Within DFT-r2SCAN, Mg4AsBr5 in P-62m is found to have a density of 3.295 g/cm^3, a nearest-neighbor distance averaged over all atoms of 2.600 Å, a unit-cell edge length a of 7.812 Å, a unit cell dimension c of 5.451 Å and an average distance from Br to its 3 nearest neighbors of 2.682 Å. Within rev-vdW-DF2, a neutral sulfur vacancy defect in Pt1 S1 Se1 in C2/m (36-atom host supercell, chemical potentials taken from the elemental phases) (remark: doubtful: it includes the strain energy of another functional's geometry) is found to have a ΔE$_{f}$ of 2.45 eV. The (001) surface of NaHS in P21/m (11.6 Å film) was studied in DFT-HSE06, where its E$_{vac}$ − E$_{CBM}$ equals 1.63 eV. Co1 Fe3 Ni1 Pd1 in Amm2 was studied in DFT (LDA), where its volume per atom equals 11.2 Å³/atom. A (0001) thin film of Ag (roughly 14 Å in thickness, outermost Ag sites occupied by Fe) was studied in PW91, where its density of electronic states g(E) within roughly 0.2 eV on either side of the Fermi level equals 1.031 states/eV per atom and its spin polarization near the Fermi level equals -67.46 %. As1 In2 Sb1 in P$\bar{4}$m2 was studied in CHGNet 0.3.0 (machine-learned potential), where its volume per atom equals 32.8 Å³/atom. Experimentally, BiFeO3 (R3c) has a volume of 12.36 Å³/atom (296 K, diffraction). rhombohedral BiFeO3 in R3c was studied in PET-OMat-S (machine-learned potential) (remark: not the ground state), where its volume per atom equals 12.9 Å³/atom. Within DFT-PBE, a carbon dopant on a nitrogen site (site 10 of 16) in Ge7 N16 Si5 in P1 (1 out of 16) is found to have a total spin moment per cell of 1 Bohr magnetons and a max. atomic spin moment m$_{s}$ of 0.411 Bohr magnetons. O5 Ti3(001) in Cmcm (slab thickness = 5.0 Å) was studied in DFT-PBEsol, where its magnetization M equals 0.00 Bohr magnetons per atom. Within HSE06@PBE, the (100) surface of HgMg2SeTe2 in Imm2 (9.0 Å film) is found to have an E$_{vac}$ − E$_{CBM}$ of 3.67 eV. Within DFT-PBE, a scandium dopant on a titanium site (site 1 of 4) in Pd1 Si8 Ti4 Zr3 in Pm (x_Sc = 12.5%) is found to have a density of electronic states g(E) within roughly 0.4 eV on either side of the Fermi level of 0.547 states/eV per atom. C1 N1 Nb1 W1(11$\bar{2}$0) in P3m1 (slab thickness = 5.8 Å) was studied in DFT-r2SCAN, where its density of electronic states g(E) within roughly 0.2 eV on either side of the Fermi level equals 0.593 states/eV per atom. C2 Nb1 Ta1 in P$\bar{6}$m2 was studied in MACE-MPA-0 (machine-learned potential), where its formation enthalpy equals -0.22 eV atom⁻¹. Co2 Fe1 Pt1(010) in C2/m (slab thickness = 5.2 Å) was studied in DFT (LDA), where its surface energy γ equals 2.76 J m⁻². A neutral zinc vacancy defect in N2 Sn1 Zn1 in R3m (28-atom host supercell, chemical potentials taken from the elemental phases) was studied in PET-OMat-S (machine-learned potential), where its ΔE$_{f}$ equals 4.30 eV. Ge2 Hf1 Si2 Ti1(100) in C2 (slab thickness = 8.8 Å) was studied in DFT-PBE, where its vacuum work function equals 4.07 eV.